Calculated properties

SnGe3Si2N8 [Pm] was studied in mBJ, where its calculated largest energy gap near the Fermi level equals 3.485 eV and its calculated E_LUMO − E_HOMO equals 3.485 eV. Within LAK, a neutral Pb vacancy (site 2 of 2) in Pb3ZrTi2O9 [Pmm2] (30-atom cell) is found to have a calculated largest energy gap near the Fermi level of 1.978 eV and a calculated E_LUMO − E_HOMO of 1.251 eV. N(O) (site 4 of 4) in Hf3SrBa2O9 [No. 65] (1/18 substitution) was studied in HSEsol (remark: doubtful), where its calculated largest energy gap near the Fermi level equals 2.263 eV. Within GGA-PBE, Pb(Sr) in SnZrSr2O6 [No. 87] (1/6 substitution) is found to have a calculated largest energy gap near the Fermi level of 3.661 eV and a calculated E_LUMO − E_HOMO of 3.661 eV. Within HSE, F substituting for S in 2H-WS2 [P63/mmc] (under +2.4% of biaxial strain in the (0001) plane, 1 in 16) (remark: doubtful: the moment doesn't fit the electron count, so bands are partly filled on this k-mesh) is found to have a calculated largest energy gap near the Fermi level of 0.452 eV, a calculated E_LUMO − E_HOMO of 0.000 eV, a total spin magnetic moment of the cell of 0.500 μ_B and a maximum local spin moment of 0.147 μ_B. In experiments on undoped WS2 (P63/mmc), the band gap is 1.4 eV (indirect, bulk). Within PBE0@PBE, N(i)^{0} in ordered In0.5Al0.5N [No. 156] (periodic cell with 36 atoms) is found to have a calculated largest energy gap near the Fermi level of 2.346 eV, a calculated E_LUMO − E_HOMO of 2.346 eV, a total spin magnetic moment of the cell of 1 μ_B and a maximum local spin moment of 0.154 μ_B. In experiments on In0.5Al0.5N (alloy, wurtzite, P63mc), the optical gap is 2.56 eV (film, sputtered on sapphire, degenerate n-type 10^20-10^21 cm-3, Burstein-Moss shifted). Te(Pb)^{0} (site 5 of 6) in ordered PbSe0.5Te0.5 [No. 1] (periodic cell with 24 atoms) was studied in PBE0 (remark: doubtful), where its calculated largest energy gap near the Fermi level equals 0.931 eV and its calculated E_LUMO − E_HOMO equals 0.931 eV. Measurements on undoped PbSe0.5Te0.5 (alloy, Fm-3m) find a band gap of 0.3 eV (300 K, optical gap). Within PBE+D3(BJ), Ga3InSe3S [No. 156] is found to have a calculated largest energy gap near the Fermi level of 0.561 eV and a calculated E_LUMO − E_HOMO of 0.561 eV. Ga(In)^{0} (site 2 of 2) in AlGaIn2P4 [No. 160] (periodic cell with 32 atoms) was studied in AM05, where its calculated largest energy gap near the Fermi level equals 0.946 eV and its calculated E_LUMO − E_HOMO equals 0.946 eV. When undoped Al0.25Ga0.25In0.5P (alloy, F-43m) is measured, the band gap is 2.25 eV (disordered alloy, at direct-indirect crossover composition). V(Bi)^{0} in BiSnSbTe4 [No. 12] (periodic cell with 42 atoms) was studied in DFT-LDA, where its calculated largest energy gap near the Fermi level equals 0.336 eV and its calculated E_LUMO − E_HOMO equals 0.000 eV. A sheet of ScGeSbTe4 was studied in vdW-DF, where its calculated largest energy gap near the Fermi level equals 0.365 eV and its calculated E_LUMO − E_HOMO equals 0.365 eV. Within rSCAN, Sb(i)^{0} in B3P2Sb [No. 156] (periodic cell with 24 atoms) is found to have a calculated largest energy gap near the Fermi level of 0.265 eV and a calculated E_LUMO − E_HOMO of 0.000 eV. Ge(Si) in SiO2 [No. 15] (1/12 substitution) was studied in GGA-PBEsol, where its calculated largest energy gap near the Fermi level equals 5.287 eV and its calculated E_LUMO − E_HOMO equals 5.287 eV. In experiments on undoped SiO2 (quartz, P3121), the band gap is 9.0 eV (approximate). S(N) (next to 1 Ge and 2 Si) in ordered Ge0.5Si2.5N4 [No. 82] (1/16 substitution) was studied in GFN1-xTB (tight binding) (remark: doubtful), where its calculated largest energy gap near the Fermi level equals 2.074 eV. Within GGA-PBE, V(Al)^{0} in cubic AlN [No. 216] (periodic cell with 54 atoms) is found to have a calculated largest energy gap near the Fermi level of 2.070 eV and a calculated E_LUMO − E_HOMO of 0.060 eV. Experiment gives undoped AlN (zincblende, F-43m) a band gap of 5.34 eV. LiAg3O2 [Ibam] was studied in PBEsol+D3, where its calculated largest energy gap near the Fermi level equals 0.708 eV and its calculated E_LUMO − E_HOMO equals 0.708 eV. Within PBE0@PBE, C substituting for N (next to 3 Ge) in Ge3Si3N8 [R3] (1 in 16) (remark: doubtful) is found to have a calculated largest energy gap near the Fermi level of 3.075 eV. Within HSE, GaCu2ScO4 [No. 164] is found to have a calculated largest energy gap near the Fermi level of 2.576 eV and a calculated E_LUMO − E_HOMO of 2.576 eV. Within GGA-PBEsol, B(C) in PdCs2C2 [No. 164] (1/12 substitution) (remark: doubtful) is found to have a calculated largest energy gap near the Fermi level of 1.282 eV. Within PW91, S(N) (next to 3 Sc and 3 Y) in AlScYN3 [No. 156] (1/12 substitution) is found to have a calculated largest energy gap near the Fermi level of 0.302 eV and a calculated E_LUMO − E_HOMO of 0.000 eV. Within r²SCAN, Pb(Bi) in mullite-type Al4Bi2O9 (1/4 substitution) is found to have a calculated largest energy gap near the Fermi level of 2.968 eV and a calculated E_LUMO − E_HOMO of 0.000 eV. Within GGA-PBEsol, ZnCdMg6O8 [No. 123] is found to have a calculated largest energy gap near the Fermi level of 1.157 eV and a calculated E_LUMO − E_HOMO of 1.157 eV. Within B3LYP, Ti3Na2Cl8 [No. 160] is found to have a calculated largest energy gap near the Fermi level of 1.977 eV and a calculated E_LUMO − E_HOMO of 1.977 eV. Ga(Te)^{0} in Ga2S2Te [No. 109] (periodic cell with 30 atoms) was studied in HSE06@PBE, where its calculated largest energy gap near the Fermi level equals 0.745 eV, its calculated E_LUMO − E_HOMO equals 0.745 eV, its total spin magnetic moment of the cell equals 0.999 μ_B and its maximum local spin moment equals 0.189 μ_B. Within mBJ, Se(P) in Al3PAsSb [No. 156] (1/4 substitution) (remark: doubtful) is found to have a calculated largest energy gap near the Fermi level of 0.779 eV. Mg(Hg) in Hg2CdTe3 [No. 5] (1/8 substitution) was studied in HSE06@PBE, where its calculated largest energy gap near the Fermi level equals 1.169 eV and its calculated E_LUMO − E_HOMO equals 1.169 eV. Bi(Te) in CdTe (1/16 substitution) was studied in HSE, where its calculated largest energy gap near the Fermi level equals 0.895 eV, its calculated E_LUMO − E_HOMO equals 0.000 eV and its maximum local spin moment equals 0.210 μ_B. When undoped CdTe (F-43m) is measured, the band gap is 1.5 eV (bulk). Zn(Al) (site 3 of 3) in Al3BAs4 [No. 160] (1/12 substitution) was studied in GGA-PBE, where its calculated largest energy gap near the Fermi level equals 0.339 eV and its calculated E_LUMO − E_HOMO equals 0.000 eV. Within PBE+D3(BJ), Al2CdS4 [No. 141] is found to have a calculated largest energy gap near the Fermi level of 2.591 eV and a calculated E_LUMO − E_HOMO of 2.591 eV. Measurements on Al2CdS4 (I-4) find a band gap of 3.82 eV (single crystal, 295 K, transmittance and reflectance). Within r²SCAN, Pt(S)^{0} in Pt2KS3 [No. 166] (periodic cell with 24 atoms) is found to have a calculated largest energy gap near the Fermi level of 1.345 eV and a calculated E_LUMO − E_HOMO of 1.345 eV. Within HSE06@PBE, a neutral Mg vacancy (next to 2 Se and 2 Te) in Mg3SeTe2 [I-4m2] (30-atom cell) (remark: doubtful) is found to have a calculated largest energy gap near the Fermi level of 1.763 eV. MoV2TiO10 [No. 75] was studied in mBJ, where its calculated largest energy gap near the Fermi level equals 1.883 eV and its calculated E_LUMO − E_HOMO equals 1.883 eV.